Computed values

PtCoSi4 [R-3m], at 16 GPa | LAK | density of states within about 0.4 eV of the Fermi level 0.180 states/eV per atom
wurtzite SiGe [P6₃mc, #186], -0.75% [1-100] uniaxial strain | GGA-PBEsol (remark: without LO-TO splitting) | highest zone-center phonon 407 cm⁻¹; vs lab value: Si0.5Ge0.5 (diamond-type random alloy, Fd-3m): highest zone-centre phonon = 490 cm⁻¹ (film, 300 K, Raman scattering)
Ga₆SSe₂Te₆, atomically thin sheet | r²SCAN | density of states within about 0.2 eV of the Fermi level 0.295 states/eV per atom
InBTeF₄ [F-43m, #216] | DFT-LDA | volume 14 Å³ per atom